At the r2SCAN level, Be1 Hg4 Se5 in I-4 (+1.6% equibiaxial strain in (100)) shows a unit-cell parameter c of 6.090 Å, a mass density of 7.468 g cm⁻³, an average distance from each atom to its closest neighbor of 2.471 Å, a shortest center-to-vertex distance in the Be coordination polyhedron of 2.262 Å, a distance from beryllium to the furthest atom in its first coordination sphere of 2.269 Å and a strain component in the direction normal to (100) of -2.061 %.

At the r²SCAN+D3(BJ) level, 2H-TaSe2 in P63/mmc (-3% uniaxial strain along [11-20]) shows a unit-cell parameter c of 13.01 Å, a mass density of 8.584 g cm⁻³, an average distance from each atom to its closest neighbor of 2.574 Å, a shortest center-to-vertex distance in the Se coordination polyhedron of 2.574 Å, a distance from selenium to the furthest atom in its first coordination sphere of 2.601 Å and a mean transverse normal strain of 0.603 %. Experiment gives unstrained TaSe2 (2H, P63/mmc) a = 3.434, c = 12.692 Å and a density of 8.66 g/cm³.

According to HSE06+D3, thiourea (CH4N2S) in Pnma (-1.2% uniaxial strain along [001]) (remark: doubtful: the cell may not be fully relaxed) has a unit-cell parameter c of 5.416 Å and a mean transverse normal strain of 0.513 %. As measured, CH4N2S (Pnma) has a = 7.657, b = 8.588, c = 5.485 Å (diffraction, on the paper's own axes).

According to r2SCAN, Ag1 O2 Tl1 in R-3m (+3.6% equibiaxial strain in (11-20)) has a unit-cell parameter c of 19.90 Å, a mass density of 8.464 g cm⁻³, an average distance from each atom to its closest neighbor of 2.164 Å, a shortest center-to-vertex distance in the Ag coordination polyhedron of 2.125 Å, a distance from silver to the furthest atom in its first coordination sphere of 2.125 Å and a strain component in the direction normal to (11-20) of -3.584 %. In experiments on unstrained Ag1 O2 Tl1 (3-layer polytype, R-3m), a = 3.568, c = 18.818 Å (powder).

At the r2SCAN level, V8Zn in I4/mmm (+0.5% uniaxial strain along [100]) shows a unit-cell parameter c of 3.087 Å, a mass density of 6.523 g cm⁻³, an average distance from each atom to its closest neighbor of 2.560 Å, a shortest center-to-vertex distance in the Zn coordination polyhedron of 2.631 Å, a distance from zinc to the furthest atom in its first coordination sphere of 3.087 Å and a mean transverse normal strain of -0.258 %.

According to HSE06, Cd1 Pb4 S5 in I4/mmm (+2% uniaxial strain parallel to [100]) has a unit-cell parameter c of 29.31 Å, a mass density of 7.051 g cm⁻³, an average distance from each atom to its closest neighbor of 2.717 Å, a shortest center-to-vertex distance in the S coordination polyhedron of 2.590 Å, a distance from sulfur to the furthest atom in its first coordination sphere of 3.297 Å and a mean transverse normal strain of -0.559 %.

At the r2SCAN level, Ba3Nb2SnO9 in P-3m1 (+2% biaxial strain in the (10-10) plane) shows a unit-cell parameter c of 7.265 Å, a mass density of 6.659 g cm⁻³, an average distance from each atom to its closest neighbor of 2.231 Å, a shortest center-to-vertex distance in the Sn coordination polyhedron of 2.069 Å, a distance from tin to the furthest atom in its first coordination sphere of 2.100 Å and a strain component in the direction normal to (10-10) of -1.490 %.

According to HSE06, hexagonal lithium peroxide (-1.5% equibiaxial strain in (10-10)) has a unit-cell parameter c of 7.497 Å, a mass density of 2.432 g cm⁻³, an average distance from each atom to its closest neighbor of 1.761 Å, a shortest center-to-vertex distance in the Li coordination polyhedron of 1.941 Å, a distance from lithium to the furthest atom in its first coordination sphere of 2.147 Å and a strain component in the direction normal to (10-10) of 0.671 %. Experimentally, unstrained LiO (P63/mmc) has a density of 2.26 g/cm³. Experimentally, unstrained LiO (hexagonal, P63/mmc) has c = 7.71 Å.

At the r2SCAN level, Ca3 N8 Na1 Ta4 in R-3m (+0.75% uniaxial strain parallel to [11-20]) shows a unit-cell parameter c of 16.72 Å, a mass density of 8.440 g cm⁻³, an average distance from each atom to its closest neighbor of 2.224 Å, a shortest center-to-vertex distance in the Na coordination polyhedron of 2.450 Å, a distance from sodium to the furthest atom in its first coordination sphere of 2.456 Å and a mean transverse normal strain of -0.149 %.

According to r2SCAN, Ni3 P2 in P-4m2 (+1% uniaxial strain parallel to [100]) has a unit-cell parameter c of 5.770 Å, a mass density of 6.547 g cm⁻³, an average distance from each atom to its closest neighbor of 2.192 Å, a shortest center-to-vertex distance in the P coordination polyhedron of 2.186 Å, a distance from phosphorus to the furthest atom in its first coordination sphere of 2.371 Å and a mean transverse normal strain of -0.375 %.

At the HSE06 level, stannite Cu2HgGeS4 in I-42m (+1% biaxial strain in the (100) plane) shows a unit-cell parameter c of 10.71 Å, a mass density of 5.395 g cm⁻³, an average distance from each atom to its closest neighbor of 2.308 Å, a shortest center-to-vertex distance in the Hg coordination polyhedron of 2.564 Å, a distance from mercury to the furthest atom in its first coordination sphere of 2.564 Å and a strain component in the direction normal to (100) of -1.208 %. When unstrained Cu2HgGeS4 (low-temperature tetragonal, I-42m) is measured, the density is 5.5339 g/cm³ (calculated from X-ray cell). When unstrained Cu2HgGeS4 (stannite, I-42m) is measured, a = 5.487, c = 10.543 Å (300 K).

At the r2SCAN level, Ta7Pt6 in R-3m (-1% uniaxial strain along [11-20]) shows a unit-cell parameter c of 27.76 Å, a mass density of 18.70 g cm⁻³, an average distance from each atom to its closest neighbor of 2.672 Å, a shortest center-to-vertex distance in the Pt coordination polyhedron of 2.550 Å, a distance from platinum to the furthest atom in its first coordination sphere of 3.178 Å and a mean transverse normal strain of 0.247 %.

At the r²SCAN+D3(BJ) level, Al2NP in R3m (+1.6% biaxial strain in the (10-10) plane) shows a unit-cell parameter c of 17.58 Å, a mass density of 2.717 g cm⁻³, an average distance from each atom to its closest neighbor of 2.026 Å, a shortest center-to-vertex distance in the N coordination polyhedron of 1.908 Å, a distance from nitrogen to the furthest atom in its first coordination sphere of 2.080 Å and a strain component in the direction normal to (10-10) of -1.041 %.

According to r2SCAN, Cu2 Ge12 La1 Sr1 in I4/mmm (-0.5% equibiaxial strain in (100)) has a unit-cell parameter c of 13.25 Å, a mass density of 6.203 g cm⁻³, an average distance from each atom to its closest neighbor of 2.591 Å, a shortest center-to-vertex distance in the Cu coordination polyhedron of 2.620 Å, a distance from copper to the furthest atom in its first coordination sphere of 2.914 Å and a strain component in the direction normal to (100) of 0.713 %.

According to PBEsol, O4 V2 Zn1 in I4_1/amd (+1% equibiaxial strain in (100)) has a unit-cell parameter c of 8.478 Å, a mass density of 5.294 g cm⁻³, an average distance from each atom to its closest neighbor of 1.961 Å, a shortest center-to-vertex distance in the V coordination polyhedron of 1.996 Å, a distance from vanadium to the furthest atom in its first coordination sphere of 2.029 Å and a strain component in the direction normal to (100) of -0.938 %. In experiments on unstrained O4 V2 Zn1 (Fd-3m), the density is 5100 kg/m³. In experiments on unstrained O4 V2 Zn1 (I41/amd), a = 5.953, c = 8.374 Å (1.8 K, neutron powder diffraction).

At the r2SCAN level, Cu7Ag in P-6m2 (+1.5% biaxial strain in the (10-10) plane) shows a unit-cell parameter c of 4.268 Å, a mass density of 9.229 g cm⁻³, an average distance from each atom to its closest neighbor of 2.538 Å, a shortest center-to-vertex distance in the Cu coordination polyhedron of 2.492 Å, a distance from copper to the furthest atom in its first coordination sphere of 2.746 Å and a strain component in the direction normal to (10-10) of -1.754 %.